TiOsFeAl (F-43m), +2.4% biaxial strain in the (001) plane
functional: hybrid DFT (HSE06)
calculated band gap E<sub>g</sub>: 0.00 eV

FeCoNi6 (Cmcm), -0.5% biaxial strain in the (010) plane
functional: MEAM (force field)
energy relative to the unstrained structure: 0.415 meV/atom
average in-plane stress (tensile positive): -1.201 GPa

ScTiGeN (P-3m1)
functional: PET-MAD-S 1.6 (machine-learned potential)
lowest optical phonon frequency at Γ (imaginary shown as negative): 87.04 1/cm

gupeiite (Fe<sub>3</sub>Si)
functional: hybrid DFT (HSE06)
volume: 11.8 Å³ per atom
experimental value: volume = 11.24 Å³/atom (diffraction)

Ti<sub>7</sub>Mn<sub>2</sub> (C2/m), -1.6% biaxial strain in the (001) plane
functional: DFT (PBEsol)
volume: 14.6 Å³ per atom

Zn<sub>4</sub>S<sub>3</sub>Te (R3m)
functional: hybrid DFT (HSE06)
volume: 22.0 Å³ per atom

YZnPb (P63/mmc)
functional: DFT (LDA)
density of electronic states g(E) within roughly 0.4 eV on either side of the Fermi level: 0.201 states/eV per atom

Sr<sub>2</sub>LiAgIn<sub>4</sub>Sn<sub>2</sub> (Amm2)
functional: DFT (PBEsol)
formation energy per atom: -0.42 eV/atom

PuSe<sub>2</sub> (P4/nmm), +1.5% biaxial strain in the (001) plane, other dimensions held
functional: DFT (LDA)
density of electronic states g(E) within roughly 0.2 eV on either side of the Fermi level: 2.361 states/eV per atom
degree of spin polarisation around E<sub>F</sub>: 93.25 %
maximum local spin moment: 4.842 Bohr magnetons

InAlTe<sub>2</sub> (I4/mcm)
functional: DFT (r2SCAN)
calculated band gap E<sub>g</sub>: 0.16 eV

Cs2KTbCl6 (Fm-3m)
functional: TASK
maximum local spin moment: 5.819 Bohr magnetons

Ca<sub>2</sub>SnTe<sub>3</sub> (P-3m1)
functional: MACE-MPA-0 (machine-learned potential)
remark: without LO-TO splitting
top zone-centre optical mode: 201 1/cm

AgInTe<sub>2</sub> (I-42d)
functional: DFT (r2SCAN)
formation energy per atom: -0.38 eV/atom
experimental value: formation enthalpy = -115 kJ/mol (at 298 K, by electromotive force measurements)

Ag3BiSe4 (I-42m)
functional: r²SCAN+D3(BJ)
density of electronic states g(E) within roughly 0.2 eV on either side of the Fermi level: 0.470 states/eV per atom

Pb<sub>3</sub>V<sub>2</sub>O<sub>7</sub> (I4/mmm)
functional: PET-OMat-S (machine-learned potential)
remark: without LO-TO splitting
top zone-centre optical mode: 619 1/cm

double perovskite Sr<sub>2</sub>CrTaO<sub>6</sub>, no spin
functional: DFT (r2SCAN)
total energy with respect to the ferromagnetically initialized calculation: 2240 meV per Cr atom

C<sub>8</sub>H<sub>4</sub>N<sub>2</sub>S<sub>2</sub> (P2<sub>1</sub>/c), at 3 GPa
functional: HSE06+D3
maximum first-shell bond length around hydrogen: 1.080 Å
relative volume variation: -15.41 %

V<sub>5</sub>W<sub>2</sub>Cr (I4/mmm), at 6 GPa
functional: DFT (r2SCAN)
volume: 13.3 Å³ per atom

HgGe<sub>3</sub>C<sub>2</sub> (P3m1)
functional: hybrid DFT (HSE06)
density of electronic states g(E) within roughly 0.2 eV on either side of the Fermi level: 0.201 states/eV per atom

Hf<sub>3</sub>Ga<sub>2</sub> (P4/mbm)
functional: DFT (r2SCAN)
mass per unit volume: 11.73 g/cm³
⟨d<sub>NN</sub>⟩: 2.682 Å
a-axis lattice constant: 7.226 Å
c-axis length: 3.660 Å
mean first-shell distance at the Ga site: 2.529 Å

HfNi<sub>5</sub> (Cmmm)
functional: r²SCAN+rVV10
remark: doubtful: it includes the strain energy of another functional's geometry
formation energy per atom: -0.25 eV/atom

C<sub>14</sub>H<sub>16</sub>Ag<sub>2</sub>N<sub>6</sub>O<sub>8</sub> (P-1)
functional: GW (G₀W₀@r²SCAN)
calculated band gap E<sub>g</sub>: 5.18 eV

HfZrSn<sub>2</sub>Se<sub>8</sub> (P-1)
functional: r²SCAN+D3(BJ)
volume: 26.4 Å³ per atom

Ta2Si (I4/mcm), +1.6% uniaxial strain along [100]
functional: DFT (r2SCAN)
c-axis length: 5.026 Å
mass per unit volume: 13.40 g/cm³
⟨d<sub>NN</sub>⟩: 2.595 Å
shortest Ta–neighbor distance in the first coordination shell: 2.636 Å
maximum first-shell bond length around tantalum: 3.316 Å
⟨ε<sub>⊥</sub>⟩: -0.495 %
experimental value: unstrained Ta2Si (CuAl2 type, I4/mcm): a = 6.157, c = 5.04 Å; unstrained Ta2Si (I4/mcm): density = 13.54 g/cm³ (X-ray)

SnSi<sub>4</sub>O<sub>9</sub> (C2), at 3 GPa
functional: hybrid DFT (HSE06)
maximum first-shell bond length around oxygen: 1.843 Å
relative volume variation: -2.273 %

Nb<sub>5</sub>Ru (P4/mmm), +2% biaxial strain in the (001) plane, other dimensions held
functional: DFT (r2SCAN)
density of electronic states g(E) within roughly 0.2 eV on either side of the Fermi level: 0.785 states/eV per atom
energy relative to the unstrained structure: 18.26 meV/atom
average in-plane stress (tensile positive): 8.616 GPa

La<sub>3</sub>Pd<sub>4</sub>Cu<sub>4</sub> (Immm), +1.5% uniaxial strain along [100]
functional: hybrid DFT (HSE06)
volume: 19.9 Å³ per atom

BiTe (P4/mmm)
functional: MS1
density of electronic states g(E) within roughly 0.4 eV on either side of the Fermi level: 0.479 states/eV per atom
total energy with respect to the NaCl-type structure: -2.71 meV/atom

NbRu<sub>4</sub>Al<sub>3</sub> (Cmmm)
functional: PET-MAD-S 1.6 (machine-learned potential)
bulk modulus K: 203 GPa

ScO2 (C2/m)
functional: DFT (LDA)
volume: 10.1 Å³ per atom

Si<sub>4</sub>AsN<sub>3</sub>O<sub>2</sub> (P1), P1 order with 46% unlike pairs
functional: evGW@r²SCAN
calculated band gap E<sub>g</sub>: 5.42 eV

Ta<sub>8</sub>Co<sub>2</sub>AlGa (P422), -3% biaxial strain in the (001) plane
functional: DFT (r2SCAN)
a-axis lattice constant: 6.051 Å
c-axis length: 5.106 Å
mass per unit volume: 14.76 g/cm³
⟨d<sub>NN</sub>⟩: 2.536 Å
shortest Ga–neighbor distance in the first coordination shell: 2.553 Å
maximum first-shell bond length around gallium: 2.694 Å